ordered In$_{0.4}$Al$_{0.6}$P$_{0.4}$As$_{0.6}$ (space group #8), +0.8% uniaxial deformation along [001] / DFT-PBE / a-axis length: 13.63 Å / lattice constant b: 4.103 Å / c lattice constant: 10.17 Å / crystal density: 4.020 g/cc / mean nearest-neighbor separation: 2.456 Å / shortest Al–neighbor distance in the first coordination shell: 2.369 Å
CdO₆Rb₂SSe (space group R3̄m, no. 166) / DFT-r2SCAN / a-axis length: 5.673 Å / c lattice constant: 39.27 Å / crystal density: 4.465 g/cc / mean nearest-neighbor separation: 1.935 Å
Ti$_2$ZrSr$_3$O$_9$ (space group #65), under biaxial strain of -1.5% in the (001) plane / DFT-r2SCAN / a-axis length: 5.552 Å / lattice constant b: 16.66 Å / c lattice constant: 4.051 Å / crystal density: 5.263 g/cc / mean nearest-neighbor separation: 2.097 Å / shortest Ti–neighbor distance in the first coordination shell: 1.906 Å
Ni$_2$PdCo (space group #25), under biaxial strain of +2.4% in the (010) plane / DFT-PBEsol / a-axis length: 2.622 Å / lattice constant b: 4.014 Å / c lattice constant: 4.535 Å / crystal density: 9.834 g/cc / mean nearest-neighbor separation: 2.480 Å / shortest Ni–neighbor distance in the first coordination shell: 2.449 Å
AlAg$_2$Co (space group #156), +0.75% uniaxial deformation along [11$\bar{2}$0] / DFT-PBEsol / a-axis length: 2.800 Å / c lattice constant: 8.559 Å / crystal density: 8.574 g/cc / mean nearest-neighbor separation: 2.563 Å / shortest Al–neighbor distance in the first coordination shell: 2.404 Å / maximum distance from Al to its first-shell neighbors: 2.407 Å
NbScSr$_2$O$_6$ (space group #123) / DFT-PBE / a-axis length: 4.075 Å / c lattice constant: 8.204 Å / crystal density: 4.986 g/cc / mean nearest-neighbor separation: 2.148 Å
Ni$_3$CoSi$_4$ (space group #6) / DFT-PBEsol / a-axis length: 5.140 Å / lattice constant b: 3.240 Å / c lattice constant: 5.625 Å / crystal density: 6.157 g/cc / mean nearest-neighbor separation: 2.256 Å / conventional unit-cell parameter β: 90.15 deg
BiGaFe$_3$Mn$_3$ (space group #187), -1% uniaxial deformation along [0001] / DFT-PBE / a-axis length: 5.448 Å / c lattice constant: 4.196 Å / crystal density: 9.409 g/cc / mean nearest-neighbor separation: 2.531 Å / shortest Ga–neighbor distance in the first coordination shell: 2.686 Å / maximum distance from Ga to its first-shell neighbors: 2.730 Å
Nb$_3$Hf$_5$ (space group #6), external pressure of 5 GPa / DFT (LDA) / a-axis length: 5.357 Å / lattice constant b: 2.871 Å / c lattice constant: 9.765 Å / crystal density: 12.95 g/cc / mean nearest-neighbor separation: 2.761 Å / shortest Hf–neighbor distance in the first coordination shell: 2.724 Å
C15 TaV2 (space group Fd-3m), -1.6% uniaxial strain along [111] / DFT-PBEsol / a-axis length: 7.047 Å / crystal density: 10.74 g/cc / mean nearest-neighbor separation: 2.612 Å / shortest Ta–neighbor distance in the first coordination shell: 2.891 Å / maximum distance from Ta to its first-shell neighbors: 3.065 Å / mean ε$_{trans}$: 0.682 % [expt.: unstrained TaV2 (MgCu2 type, Fd-3m): a = 7.16 Å (neutron diffraction)]
ordered W$_{0.5}$Mo$_{0.5}$S$_2$, isolated sheet, in-plane uniaxial ε = +1.5%, ⊥ shortest lattice translation / DFT-PBEsol / a-axis length: 3.134 Å / lattice constant b: 5.527 Å / mean nearest-neighbor separation: 2.395 Å / vertical distance between the top and bottom atoms: 3.112 Å / shortest S–neighbor distance in the first coordination shell: 2.393 Å / maximum distance from S to its first-shell neighbors: 2.411 Å
In$_2$PI (space group #156) / PBE+D3(BJ) / a-axis length: 4.091 Å / c lattice constant: 23.74 Å / crystal density: 5.610 g/cc / mean nearest-neighbor separation: 2.861 Å / shortest In–neighbor distance in the first coordination shell: 2.473 Å / maximum distance from In to its first-shell neighbors: 3.169 Å
Nb$_5$HfC$_5$ (space group #8) / DFT-PBE / a-axis length: 5.508 Å / lattice constant b: 9.571 Å / c lattice constant: 5.503 Å / crystal density: 8.525 g/cc / mean nearest-neighbor separation: 2.150 Å / conventional unit-cell parameter β: 109.3 deg
AlInScN$_3$ (space group #8), under biaxial strain of -1.2% in the (001) plane / DFT-PBEsol / a-axis length: 15.97 Å / lattice constant b: 3.074 Å / c lattice constant: 5.519 Å / crystal density: 5.912 g/cc / mean nearest-neighbor separation: 2.095 Å / shortest N–neighbor distance in the first coordination shell: 1.998 Å
MnP-type nickel monosilicide, +0.5% uniaxial deformation along [010] / DFT-PBE / a-axis length: 5.186 Å / lattice constant b: 3.358 Å / c lattice constant: 5.618 Å / crystal density: 5.891 g/cc / mean nearest-neighbor separation: 2.288 Å / shortest Ni–neighbor distance in the first coordination shell: 2.288 Å [expt.: NiSi (Pnma): a = 5.175, b = 3.332, c = 5.609 Å (diffraction, on the paper's own axes); unstrained NiSi (orthorhombic, Pnma): density = 5.97 g/cm³ (calculated from X-ray lattice constants)]
AlBN$_2$ (space group #187) / rev-vdW-DF2 / a-axis length: 2.883 Å / c lattice constant: 6.264 Å / crystal density: 2.423 g/cc / mean nearest-neighbor separation: 1.665 Å
ordered Hf$_{0.6}$Zr$_{0.4}$N (space group #12), under biaxial strain of +3% in the (001) plane / DFT-PBE / a-axis length: 11.02 Å / lattice constant b: 3.315 Å / c lattice constant: 7.820 Å / crystal density: 10.60 g/cc / mean nearest-neighbor separation: 2.254 Å / shortest Hf–neighbor distance in the first coordination shell: 2.235 Å
PtSnS$_2$Se$_2$, isolated sheet / DFT-r2SCAN / a-axis length: 3.690 Å / lattice constant b: 6.369 Å / mean nearest-neighbor separation: 2.475 Å / vertical distance between the top and bottom atoms: 2.901 Å
NiPdPt$_2$Si$_4$ (space group #6), external pressure of 10 GPa / DFT-PBE / a-axis length: 5.412 Å / lattice constant b: 3.484 Å / c lattice constant: 5.851 Å / crystal density: 10.05 g/cc / mean nearest-neighbor separation: 2.364 Å / shortest Pt–neighbor distance in the first coordination shell: 2.350 Å
PtVTe$_4$ (space group #10), -0.75% uniaxial deformation along [001] / PBE+D3(BJ) / a-axis length: 5.662 Å / lattice constant b: 3.848 Å / c lattice constant: 6.797 Å / crystal density: 8.483 g/cc / mean nearest-neighbor separation: 2.693 Å / shortest Te–neighbor distance in the first coordination shell: 2.680 Å
wüstite (ferrous oxide), initial structure: rock salt / DFT-PBE / a-axis length: 4.310 Å / crystal density: 5.962 g/cc / mean nearest-neighbor separation: 2.155 Å / shortest distance between iron and a neighbouring atom: 2.155 Å [expt.: a = 4.332 Å (face-centred cubic), density = 5.6 g/cm³ (293 K)]
Pb3HgMgTe5 (space group R3m), at 4 GPa / DFT-PBE / a-axis length: 4.387 Å / c lattice constant: 53.76 Å / crystal density: 8.254 g/cc / mean nearest-neighbor separation: 3.060 Å / shortest Pb–neighbor distance in the first coordination shell: 3.157 Å / maximum distance from Pb to its first-shell neighbors: 3.212 Å
HfAl$_2$BaO$_6$ (space group #155), external pressure of 4 GPa / DFT-PBE / a-axis length: 5.343 Å / c lattice constant: 13.12 Å / crystal density: 7.154 g/cc / mean nearest-neighbor separation: 1.994 Å
FeNiB2 (space group Amm2), -0.5% biaxial strain in the (001) plane / DFT-PBEsol / a-axis length: 2.975 Å / lattice constant b: 2.841 Å / c lattice constant: 7.300 Å / crystal density: 7.328 g/cc / mean nearest-neighbor separation: 1.953 Å / shortest Fe–neighbor distance in the first coordination shell: 2.097 Å